First-principles data

Cd2Hg2ZnSe5 [R3m], -1.2% biaxial strain in the (10-10) plane by r2SCAN (remark: without LO-TO splitting) → highest phonon wavenumber at q = 0 (without LO–TO splitting) 223 cm⁻¹
Hf2CuRh [P4/mmm] by r2SCAN (remark: doubtful; without LO-TO splitting) → highest phonon wavenumber at q = 0 (without LO–TO splitting) 161 cm⁻¹
monoclinic Ga2O3, -2% strain applied along the [010] axis by PBEsol (remark: without LO-TO splitting) → highest phonon wavenumber at q = 0 (without LO–TO splitting) 740 cm⁻¹; vs measured: unstrained Ga2O3 (monoclinic beta, C2/m): highest zone-centre phonon = 766.7 cm⁻¹ (single crystal, 300 K, Raman scattering)
Al5Ga2P4Sb3 [R3m, No. 160] by SevenNet-l3i5 (machine-learned potential) (remark: without LO-TO splitting) → highest phonon wavenumber at q = 0 (without LO–TO splitting) 408 cm⁻¹
PoO2 [Fm-3m, No. 225], +3% biaxial strain in (001), no Poisson relaxation by HSE06 (remark: without LO-TO splitting) → highest phonon wavenumber at q = 0 (without LO–TO splitting) 461 cm⁻¹
intermetallic HfTiMn4 [F-43m, No. 216] by PET-OMat-S (machine-learned potential) (remark: without LO-TO splitting) → highest phonon wavenumber at q = 0 (without LO–TO splitting) 341 cm⁻¹
In6P4SbAs [Cm, No. 8], biaxial ε∥ = +3%, (010) plane by PBEsol (remark: without LO-TO splitting) → highest phonon wavenumber at q = 0 (without LO–TO splitting) 299 cm⁻¹
intermetallic Sr2MgAlIn2 [Cm, No. 8], uniaxial [010] strain of +2.25%, laterally clamped by PBEsol (remark: without LO-TO splitting) → highest phonon wavenumber at q = 0 (without LO–TO splitting) 226 cm⁻¹
intermetallic VRuIrGa [F-43m, No. 216], pressure: 3 GPa by r2SCAN (remark: without LO-TO splitting) → highest phonon wavenumber at q = 0 (without LO–TO splitting) 244 cm⁻¹
Nb2O5 (niobium oxide) [Pmmn, No. 59] by rVV10 (remark: without LO-TO splitting) → highest phonon wavenumber at q = 0 (without LO–TO splitting) 940 cm⁻¹; vs measured: Nb2O5 (H, P2/m): highest zone-centre phonon = 995 cm⁻¹ (298 K)
Co2NbSi2 [I4/mmm] by PBEsol (remark: without LO-TO splitting) → highest phonon wavenumber at q = 0 (without LO–TO splitting) 563 cm⁻¹
Al2Au2SeS3 [Cm, No. 8], keeping the Au2Ga2SeS3 lattice by PBEsol (remark: without LO-TO splitting) → highest phonon wavenumber at q = 0 (without LO–TO splitting) 416 cm⁻¹
AlRuAs [P4/nmm] by PBEsol (remark: without LO-TO splitting) → highest phonon wavenumber at q = 0 (without LO–TO splitting) 396 cm⁻¹
Ag3AsO4 [P-43n, No. 218], biaxial ε∥ = +2%, (001) plane by PBEsol (remark: without LO-TO splitting) → highest phonon wavenumber at q = 0 (without LO–TO splitting) 727 cm⁻¹
In4GaSb5 (indium gallium antimonide) [R3m, No. 160] by PET-OMat-S (machine-learned potential) (remark: without LO-TO splitting) → highest phonon wavenumber at q = 0 (without LO–TO splitting) 191 cm⁻¹
ZnHgO2 (zinc mercury oxide) [C2/c, No. 15], biaxial ε∥ = -4.5%, (001) plane by PBEsol (remark: without LO-TO splitting) → highest phonon wavenumber at q = 0 (without LO–TO splitting) 618 cm⁻¹